At the DFT (r2SCAN) level, a neutral platinum-on-rhodium antisite defect in Rh4Pt in I4/m, No. 87 (periodic cell with 30 atoms) shows an avg. 1NN radial relaxation around the defect (+ outward, − inward) of 0.017 angstrom and a largest displacement magnitude among host-lattice atoms of 0.021 angstrom.
At the DFT-LDA level, CsClF in I4/mmm, No. 139 (remark: doubtful) shows a harmonic average of the effective mass of holes over crystal directions of 4.767 m_0.
At the r2SCAN+SOC level, gold at the palladium position (14-fold site) in Mg2Pd5P2 in P4/mmm, No. 123 (site fraction 1/20) (remark: doubtful: it includes the strain energy of another functional's geometry) shows a substitution energy of 0.24 eV.
At the DFT (PBEsol) level, La3Li3Bi4 in I-43d, No. 220 shows an average volume per atom of 25.7 A^3/atom.
At the hybrid DFT (HSE06) level, the RbCa2Cl5 (100) surface in Immm, No. 71 (6.3 Å thick layer) shows a theoretical minimum direct energy gap of 5.169 eV.
At the DFT (PBEsol) level, Co4Al2SiGe3 in Cm, No. 8 shows a theoretical band gap of 0.00 eV.
At the r2SCAN+rVV10 level, the (110) surface of NaLi2AsO4 in Pmn21 (8.4 Å film) (remark: doubtful: it includes the strain energy of another functional's geometry) shows an E_surf of 0.63 J m-2.
According to HSE06+D3, titanium at the germanium position in germanium(IV) sulfide (GeS2) in P42/nmc, No. 137 (site fraction 1/8) has a theoretical largest energy gap near the Fermi level of 1.596 eV and a theoretical highest occupied to lowest unoccupied eigenvalue gap of 1.596 eV. Measurements on undoped GeS2 (amorphous) find an optical gap of 3.15 eV.
At the hybrid DFT (HSE06) level, LaAg2Sn in P63/mmc, No. 194 (remark: doubtful: it includes the strain energy of another functional's geometry) shows a formation energy from the elements of -0.46 eV/atom.
At the hybrid DFT (HSE06) level, the MnPtGe (11-20) surface in P-6m2, No. 187 (10.6 Å thick layer) shows a theoretical band gap of 0.00 eV.
At the hybrid DFT (HSE06) level, TiNbAl in P63/mmc, No. 194 (remark: doubtful: it includes the strain energy of another functional's geometry) shows a formation energy from the elements of -0.41 eV/atom.
According to DFT (r2SCAN), La2NiTiO6 in R-3, No. 148 (remark: not the ground state) has a harmonic average of the effective mass of holes over crystal directions of 0.895 m_0 and a highest spin magnetic moment among all atomic sites of 1.661 μ_B. Measurements on La2NiTiO6 (P21/c) find an ordered moment of 2.05 μB (for Ni, 1.5 K, neutron powder diffraction).
According to DFT (r2SCAN), a neutral germanium vacancy (site 1 of 4) in Ba3Ir4Ge16 in Fmmm, No. 69 (pure-element reservoirs, 46-atom supercell) has an E_form of 0.58 eV.
At the hybrid DFT (HSE06) level, a two-dimensional structure of MnPSe4 in C2/m, No. 12 (layer number N = 1) (remark: doubtful: it includes the strain energy of another functional's geometry) shows a formation energy from the elements of -0.20 eV/atom.
According to DFT (PBEsol), a neutral tellurium vacancy in Cs2Mn3Te4 in Ibam, No. 72 (periodic cell with 36 atoms) (remark: not the ground state; doubtful: it relaxed to a cell whose proportions differ from the given one's by over 8%) has a net spin magnetization integrated over the cell of 58 μ_B and a highest spin magnetic moment among all atomic sites of 4.363 μ_B.
At the DFT-LDA level, a sheet of GeSbTe in Pnna (2 layers) shows an EA of 4.27 eV.